Simulation summary

HSE run on Zr4Ti2NbBi in Amm2 finished: volume = 21 Å³/atom
MACE-MPA-0 (machine-learned potential) run on In5As2Sb3 in No. 44 finished: volume = 34 Å³/atom
r²SCAN run on Tl3Sm in No. 221 finished: volume = 28 Å³/atom; vs lab value: volume 26.16 Å³/atom (diffraction)
GGA-PBEsol run on ZnPt3Sb2 in No. 63 finished: volume = 19 Å³/atom
SG4 run on ZrZnAgCuSe4 in No. 5 finished: volume = 24 Å³/atom
r²SCAN run on MoTa2N3 in No. 187 finished: volume = 11 Å³/atom
r2SCAN+rVV10 run on YMn3AlGa3O12 in R-3 (remark: not the ground state) finished: volume = 10 Å³/atom
GGA-PBEsol run on Heusler ZrNi2In in Fm-3m finished: volume = 15 Å³/atom
GGA-PBEsol run on pyrite-type MgO2 finished: volume = 9 Å³/atom
MACE-MPA-0 (machine-learned potential) run on ZrSc2O in No. 65 finished: volume = 17 Å³/atom
GGA-PBEsol run on Nb2Ag2Se5S in No. 38 finished: volume = 20 Å³/atom
r2SCAN+rVV10 run on SnMoSe4 in No. 59 finished: volume = 24 Å³/atom
PET-MAD-S 1.6 (machine-learned potential) run on Nb4Ta5 in No. 69 finished: volume = 18 Å³/atom
PET-OMat-S (machine-learned potential) run on Sr2BaCa3N2Sb2 in Fmmm finished: volume = 27 Å³/atom
r²SCAN run on Sc3SeTeS in No. 15 finished: volume = 21 Å³/atom
HSE run on CuCsF3 in No. 127 finished: volume = 17 Å³/atom